First-principles data

When unstrained Ti0.5Zr0.5O2 (alloy, Pbcn) is measured, the band gap is 3.65 eV (diffuse reflectance at room temperature). Calculations on ordered Ti₀.₅Zr₀.₅O₂ in Cmmm (in the unit cell of TiGeO₄) with HSE06 yield a calculated band gap of 3.98 eV. In the lab, GaAs (P63mc) shows a highest zone-centre phonon of 267 cm⁻¹ (nanostructure, Raman scattering at room temperature). With RPBE, we obtain for WZ GaAs ((0001) in-plane biaxial strain of +0.75%) (remark: without LO-TO splitting) a top optical phonon of 240 cm⁻¹. With PW91, we obtain for theta-Al₂O₃ a hole mass (harmonic mean over directions) of 4.254 m_e. With PET-OMat-S (machine-learned potential), we obtain for Al₄Cu₂NiAg in Pmmm a shear modulus (Hill average) of 33.36 GPa and a Young's modulus (Hill average) of 91.48 GPa. Calculations on ScGe₂SbTe₅ in P3m1 (under 4 GPa) with rev-vdW-DF2 yield a lattice constant a of 4.109 Å, a lattice constant c of 16.63 Å, a density of 6.487 g/cm³, a mean distance to the nearest neighbour of 2.878 Å, a shortest distance from Te to its first shell of neighbours of 2.845 Å and a longest distance from Te to its first shell of neighbours of 3.189 Å. Measurements on unstrained FeAs2 (marcasite, Pnnm) find a band gap of 0.2 eV. With GW (G₀W₀@PBE), we obtain for löllingite (FeAs₂) (in the unit cell of RuAs₂) (remark: doubtful: the step to a band edge, which was taken from another method's bands, may not hold here) a calculated band gap of 0.34 eV. Calculations on ordered Hf₀.₅Zr₀.₅O₂ in P2₁ with PBEsol yield a mean electron mass of 1.33 electron masses. Experimentally, Ga2O3 (C2/m) has a volume of 10.44 Å³/atom (273 K, diffraction). With GFN1-xTB (tight binding), we obtain for monoclinic Ga₂O₃ a volume of 11.2 Å³ per atom.